First-principles data

## zinc-blende SiGe [F-43m]
GFN1-xTB (tight binding) results
shear modulus (VRH average): 39.02 GPa
Young's modulus E in the Hill approximation: 100.0 GPa
elastic modulus C11: 114.3 GPa
elastic modulus C12: 57.35 GPa
elastic modulus C44: 48.19 GPa

## zinc blende GaAs [F-43m, no. 216], uniaxially strained by -1.5% along [111]
revPBE results
remark: without LO-TO splitting
ω_max(Γ): 258 cm-1
experimental value: unstrained GaAs (F-43m): highest zone-centre phonon = 267.5 cm⁻¹ (zone-centre TO phonon)

## PbZnTe2 [R-3m]
RPBE results
remark: doubtful: it includes the strain energy of another functional's geometry
enthalpy of formation: -0.3 eV per atom

## cubic MgTlH3 [Pm-3m, no. 221], +3% (110) biaxial strain, out-of-plane dimension fixed
TASK results
calculated Eg: 2.2 eV

## MnP-type NiSi, (001) plane strained biaxially by -1%
DFT-LDA results
mean density of states in a window of roughly ±0.2 eV centred on EF: 0.261 states/eV per atom

## tetragonal CuSnO2 [P4mm, no. 99]
PBE+D3(BJ) results
mean atomic volume: 15 Å³/atom

## delta′-NbN [P63/mmc]
PW91 results
mean atomic volume: 11 Å³/atom
experimental value: volume = 10.55 Å³/atom (diffraction)

## tetragonal ordered Mg0.5Cd0.25Zn0.25Se [P4mm, no. 99]
RPBE+D3+U results
calculated Eg: 0.2 eV

## monoclinic Mn2FeAs3 [Pm, no. 6]
DFT (PBE) results
maximum atom-resolved spin moment: 2.220 Bohr magnetons

## trigonal HfMo5N6 [P-31m, no. 162]
DFT (PBE) results
mean atomic volume: 10 Å³/atom

## Pb2ZnH6 [I4/mmm]
rev-vdW-DF2 results
mean atomic volume: 12 Å³/atom

## cubic CoAl [P2_13, no. 198]
DFT (PBE) results
net magnetization: 0.2 μ_B/atom